Simulation summary

We ran PBE on SbIn in Pm-3m, cubic (in the unit cell of RhIn) and found that its bulk elastic modulus is 335 GPa. Experiment gives unstrained SbIn (zincblende, F-43m) a bulk modulus of 47 GPa.

When Ti2TaVS8 in Cmm2, orthorhombic (+0.5% biaxial strain parallel to (100)) is calculated with PBE, the DOS near EF (about ±0.4 eV) is 0.446 states/eV per atom, the spin polarization P close to the Fermi level is 42.45 % and the maximum local spin moment is 1.433 Bohr magnetons.

We ran PET-OMat-S (machine-learned potential) on TiSi3O8 in P-4m2, tetragonal (under uniaxial strain of +2% in the [001] direction) and found that its V/N is 19 Å³/atom.

When Zn3CSe in Pmmm, orthorhombic is calculated with MACE-MPA-0 (machine-learned potential), the lowest zone-center optical phonon frequency (negative if imaginary) is -49.24 cm^-1.

When CoAl in P2_13, cubic is calculated with PBE, the DOS near EF (about ±0.2 eV) is 0.802 states/eV per atom.

We ran PBEsol on Fe3Pt2 in P4/mmm (spins alternating (110) planes) and found that its DOS near EF (about ±0.4 eV) is 1.495 states/eV per atom, its maximum local spin moment is 2.695 Bohr magnetons and its total energy with respect to the ferromagnetically initialised solution is 185.1 meV per Fe atom.

We ran EAM (force field) on Co2PtNi in Cmmm, orthorhombic and found that its lowest zone-center optical phonon frequency (negative if imaginary) is 98.88 cm^-1.

When CdZnSe2 in P3m1 is calculated with vdW-DF-cx, the Voigt–Reuss–Hill shear modulus is 17.58 GPa, the Young's modulus (Voigt–Reuss–Hill average) is 47.78 GPa, the c11 is 78.64 GPa, the c12 is 45.23 GPa and the c13 is 40.91 GPa.

When GaAl3N4 in Pm, monoclinic (under uniaxial strain of +3.6% in the [100] direction) is calculated with PET-OMAD-S (machine-learned potential), the V/N is 11 Å³/atom.

When SnPSe3 in P2_1/c, monoclinic (under uniaxial strain of -1% in the [100] direction) is calculated with PET-MAD-S 1.6 (machine-learned potential), the energy relative to the unstrained structure is 0.385 meV/atom and the applied uniaxial stress (σ > 0 for tension) is -0.465 GPa.

When a nanosheet of TiSn2S3Se3 is calculated with r²SCAN, the effective mass of electrons is 0.40 m₀.

We ran PBEsol on Cu2ScGaO4 in P-3m1 (remark: doubtful) and found that its reciprocal of the direction-averaged inverse hole effective mass is 1.044 m₀, its c11 is 215.5 GPa, its c12 is 80.66 GPa, its c13 is 108.9 GPa, its c33 is 440.5 GPa and its polycrystalline Poisson's ratio ν (Hill average) is 0.353.

When a sheet of SnSSe is calculated with rSCAN (remark: doubtful), the electron affinity χ is 5.4 eV.

We ran PBE on Ca2TiReO6 in Fm-3m, cubic (remark: doubtful: it includes the strain energy of another functional's geometry) and found that its ΔEf is -2.6 eV per atom.

When Mn3Fe3Ni4 in P4/mmm, tetragonal is calculated with MEAM (force field), the lowest zone-center optical phonon frequency (negative if imaginary) is 50.92 cm^-1.

When Mn5Fe5B4Si2 in Cm, monoclinic is calculated with PBEsol, the DOS near EF (about ±0.4 eV) is 0.832 states/eV per atom, the spin polarization P close to the Fermi level is -4.82 % and the maximum local spin moment is 1.887 Bohr magnetons.

When a nanosheet of AuInS2 is calculated with HSE06 (remark: doubtful: this k-mesh is coarse for a metal), the WF is 4.2 eV.

When Pb2ZrNbO6 in P4/mmm (started as Pmmm) is calculated with rSCAN, the DOS near EF (about ±0.2 eV) is 0.368 states/eV per atom and the total energy with respect to the P4/mmm structure is 0.00 meV/atom.

When MgSnO3 in R32, rhombohedral is calculated with PBE, the effective mass of electrons is 0.26 m₀.

We ran PBE on In2NAs in P-4m2, tetragonal and found that its density ρ is 5.984 g cm⁻³, its average nearest-neighbor distance ⟨dNN⟩ is 2.361 Å, its length of lattice vector a is 3.973 Å, its unit cell dimension c is 5.602 Å and its average N-site bond length (4 nearest neighbors) is 2.281 Å.

We ran PBE on Pb2ZrTiO6 in P4/mmm, tetragonal (under 6 GPa pressure) (remark: doubtful) and found that its effective mass of electrons is 0.77 m₀.

When InGaAlP3 in P3m1, trigonal is calculated with PET-OMat-S (machine-learned potential), the c44 is 35.46 GPa, the polycrystalline Poisson's ratio ν (Hill average) is 0.262, the HV (empirical estimate) is 6.055 GPa, the polycrystalline longitudinal sound velocity is 5.784 km/s, the vt (polycrystal) is 3.283 km/s and the ΘD (elastic) is 384.1 K.

We ran PBE on CsCl-type CoTi and found that its density ρ is 6.671 g cm⁻³, its average nearest-neighbor distance ⟨dNN⟩ is 2.585 Å, its length of lattice vector a is 2.985 Å and its average Ti-site bond length (8 nearest neighbors) is 2.585 Å. When it is measured, a = 2.994 Å (cubic).

We ran EAM (force field) on Al in Fm-3m, cubic and found that its V/N is 17 Å³/atom. In the lab, it shows a volume of 16.60 Å³/atom (diffraction).

When GdYGe2 in Amm2 (+1% biaxial strain in the (100) plane) is calculated with PBEsol, the first-shell Gd bond distance (max.) is 3.229 Å and the strain perpendicular to the (100) plane is -0.595 %.

We ran PET-MAD-S 1.6 (machine-learned potential) on B2 RuSi and found that its V/N is 12 Å³/atom.

When MoReP2Cl2 in P-6m2 (at 1 GPa) is calculated with PBE+D3(BJ), the volumetric strain is -1.545 %.

We ran PBE on Sr2OsO2S2 in Imm2, orthorhombic and found that its DOS near EF (about ±0.2 eV) is 0.370 states/eV per atom.

We ran PBEsol on TiVO4 in P-42_1m, tetragonal (under uniaxial strain of -3% in the [110] direction) and found that its average transverse strain is 0.964 %.

We ran PBEsol on a sheet of Hf3VSe8 (+0.8% biaxial strain in its plane) (remark: doubtful: the average over energy may be far from the value at the Fermi level itself, and can even change the other way) and found that its DOS near EF (about ±0.2 eV) is 0.487 states/eV per atom.

We ran GW (G0W0@PBE) on wurtzite GaN in P6_3mc, hexagonal and found that its calculated electronic band gap is 2.8 eV. Experimentally, it has a band gap of 3.45 eV (wurtzite, 298 K).

When Cu2IrGa in Fm-3m, cubic (under 20 GPa pressure) is calculated with PBEsol, the length of lattice vector a is 5.745 Å, the density ρ is 13.63 g cm⁻³, the average nearest-neighbor distance ⟨dNN⟩ is 2.488 Å, the minimum first-shell coordination distance d_min of Ir is 2.488 Å, the first-shell Ir bond distance (max.) is 2.488 Å and the volumetric strain is -7.791 %.